Computed values

Calculations on Al<sub>4</sub>CN<sub>3</sub>Zr<sub>8</sub> (space group P-3m1) with PBEsol yield a density of states within about 0.4 eV of the Fermi level of 0.379 states/eV per atom.
With rev-vdW-DF2, we obtain for Mo<sub>3</sub>NbS<sub>7</sub>Se (space group P3m1) (ε<sub>biax</sub> = -1% in the (0001) plane) a density of states within about 0.4 eV of the Fermi level of 0.189 states/eV per atom.
With PBE+D3(BJ), we obtain for Cu<sub>2</sub>IP (space group P-6m2) (at 3 GPa) a density of states within about 0.4 eV of the Fermi level of 0.369 states/eV per atom.
With PBE, we obtain for Al12PbSn (space group P4/mmm) (at 6 GPa) (remark: doubtful) a density of states within about 0.4 eV of the Fermi level of 0.556 states/eV per atom.
With SCAN, we obtain for Nb2SSe2Te (space group P3m1) (P3m1 order with 8% unlike pairs) a density of states within about 0.4 eV of the Fermi level of 0.736 states/eV per atom.
With GFN1-xTB (tight binding), we obtain for Mo<sub>2</sub>S<sub>8</sub>TaW (space group Imm2) (under biaxial strain of +3.6% in the (010) plane, other dimensions fixed) a density of states within about 0.4 eV of the Fermi level of 0.303 states/eV per atom.
Calculations on ordered Ta<sub>0.5</sub>Nb<sub>0.5</sub>MoS<sub>4</sub> (space group Pm) (uniaxial strain ε = -2.4% along [010]) with GFN1-xTB (tight binding) yield a density of states within about 0.4 eV of the Fermi level of 0.552 states/eV per atom, an energy relative to the unstrained cell of 4.412 meV/atom and a uniaxial stress, positive in tension of -3.957 GPa.
Calculations on MgCo6Ge6 (space group P6/mmm) with PBEsol yield a density of states within about 0.4 eV of the Fermi level of 0.586 states/eV per atom.
With r2SCAN+rVV10, we obtain for VSe<sub>2</sub> (vanadium diselenide) (space group P-3m1) a density of states within about 0.4 eV of the Fermi level of 0.501 states/eV per atom and a largest spin moment on one atom of 1.071 μB.
Calculations on ZrTa7Si8 (space group Amm2) with AM05 yield a density of states within about 0.4 eV of the Fermi level of 0.392 states/eV per atom.
With PBE, we obtain for WVO4 (space group Cmmm) (spins alternating (110) planes) a density of states within about 0.4 eV of the Fermi level of 0.460 states/eV per atom, a largest spin moment on one atom of 1.309 μB and an energy relative to the ferromagnetic start of -32.14 meV per V atom.
With PBE, we obtain for PbS<sub>6</sub>Ta<sub>3</sub> (space group P6<sub>3</sub>/mcm) a density of states within about 0.4 eV of the Fermi level of 0.263 states/eV per atom.
Calculations on N<sub>6</sub>NbTi<sub>2</sub>W<sub>3</sub> (space group P3m1) (at 5 GPa) with r2SCAN yield a density of states within about 0.4 eV of the Fermi level of 0.387 states/eV per atom.
With PBE, we obtain for AlIn<sub>2</sub>P<sub>3</sub> (space group P-3m1) (P3m1-type order, 17% pairs of dissimilar atoms) a density of states within about 0.4 eV of the Fermi level of 0.399 states/eV per atom and an energy relative to the P-3m1 order with 33% unlike pairs of 4.734 meV/atom.
Calculations on ordered NbW<sub>0.5</sub>Mo<sub>0.5</sub>S<sub>4</sub> (space group P3m1) with r2SCAN+D3(BJ) (remark: doubtful) yield a density of states within about 0.4 eV of the Fermi level of 0.341 states/eV per atom.
Calculations on O<sub>8</sub>Sn<sub>3</sub>W (space group Pmmm) (ε<sub>biax</sub> = +1% in the (100) plane) with PBEsol yield a density of states within about 0.4 eV of the Fermi level of 0.297 states/eV per atom, an energy relative to the unstrained cell of 1.422 meV/atom and a mean in-plane stress, positive in tension of 2.195 GPa.
Calculations on CuAl<sub>2</sub>O<sub>4</sub> (copper aluminate) (space group Fd-3m) with PBEsol (remark: not the ground state; doubtful) yield a density of states within about 0.4 eV of the Fermi level of 0.471 states/eV per atom.
Calculations on AuBa<sub>2</sub>Cl<sub>8</sub>Ga (space group P4mm) with PBE+D3(BJ) (remark: doubtful) yield a density of states within about 0.4 eV of the Fermi level of 0.127 states/eV per atom.
Calculations on Si<sub>8</sub>TaW<sub>3</sub> (space group Pmmm) (ε<sub>biax</sub> = +3% in the (001) plane) with WC yield a density of states within about 0.4 eV of the Fermi level of 0.226 states/eV per atom.
With PBE, we obtain for In<sub>6</sub>IrO<sub>8</sub>Si<sub>2</sub> (space group Fm-3m) (ε<sub>biax</sub> = -2.4% in the (001) plane) (remark: doubtful) a density of states within about 0.4 eV of the Fermi level of 0.139 states/eV per atom.
With LDA, we obtain for CoNiSi<sub>4</sub> (space group R-3m) (under biaxial strain of +2% in the (10-10) plane, other dimensions fixed) a density of states within about 0.4 eV of the Fermi level of 0.234 states/eV per atom.
Measurements on unstrained KCoF3 (P4/mmm) find an ordered moment of 3.33 μB (powder, for Co, neutron diffraction). Calculations on KCoF<sub>3</sub> (potassium cobalt fluoride) (space group P4/mmm) (uniaxial strain ε = -1% along [100]) with PBEsol yield a density of states within about 0.4 eV of the Fermi level of 0.686 states/eV per atom, a largest spin moment on one atom of 2.632 μB, an energy relative to the unstrained cell of 0.405 meV/atom and a uniaxial stress, positive in tension of -0.949 GPa.
With PBEsol, we obtain for CdMn2O3 (space group C2/m) (spins ferromagnetic) a density of states within about 0.4 eV of the Fermi level of 0.213 states/eV per atom, a spin polarisation near the Fermi level of 37.30 % and a largest spin moment on one atom of 4.445 μB.
Calculations on ordered Cd<sub>0.5</sub>Hg<sub>0.5</sub>Ni<sub>2</sub>O<sub>4</sub> (space group F-43m) with LDA yield a density of states within about 0.4 eV of the Fermi level of 0.656 states/eV per atom, a spin polarisation near the Fermi level of 37.36 % and a largest spin moment on one atom of 0.459 μB.
With PBEsol, we obtain for Nb3W2Si3 (space group P63/mcm) a density of states within about 0.4 eV of the Fermi level of 0.698 states/eV per atom.
With rev-vdW-DF2, we obtain for CdSe<sub>4</sub>Sn<sub>3</sub> (space group C2/m) a density of states within about 0.4 eV of the Fermi level of 0.085 states/eV per atom.
Calculations on HfMoS<sub>8</sub>W<sub>2</sub> (space group P-6m2) with LDA yield a density of states within about 0.4 eV of the Fermi level of 0.099 states/eV per atom.
Calculations on HfMo<sub>2</sub>N<sub>3</sub> (space group P6<sub>3</sub>/mmc) with WC yield a density of states within about 0.4 eV of the Fermi level of 0.332 states/eV per atom.
With LDA+U, we obtain for ordered Cd<sub>1.5</sub>Mg<sub>0.5</sub>SnO<sub>3</sub> (space group P4mm) (remark: doubtful) a density of states within about 0.4 eV of the Fermi level of 0.062 states/eV per atom.
Calculations on AgFe<sub>5</sub>Ni<sub>4</sub>Pt<sub>2</sub> (space group Pmm2) with LDA (VWN) yield a density of states within about 0.4 eV of the Fermi level of 0.934 states/eV per atom, a spin polarisation near the Fermi level of -40.45 % and a largest spin moment on one atom of 2.760 μB.
With PBEsol, we obtain for N<sub>2</sub>NbV (space group P-6m2) a density of states within about 0.4 eV of the Fermi level of 0.174 states/eV per atom and an energy relative to the P-6 order of 7.176 meV/atom.
Calculations on Fe3Mn6GeSi2 (space group P-3m1) (-1.5% biaxial strain in the (0001) plane) with LAK yield a density of states within about 0.4 eV of the Fermi level of 0.486 states/eV per atom, a spin polarisation near the Fermi level of 2.98 % and a largest spin moment on one atom of 2.878 μB.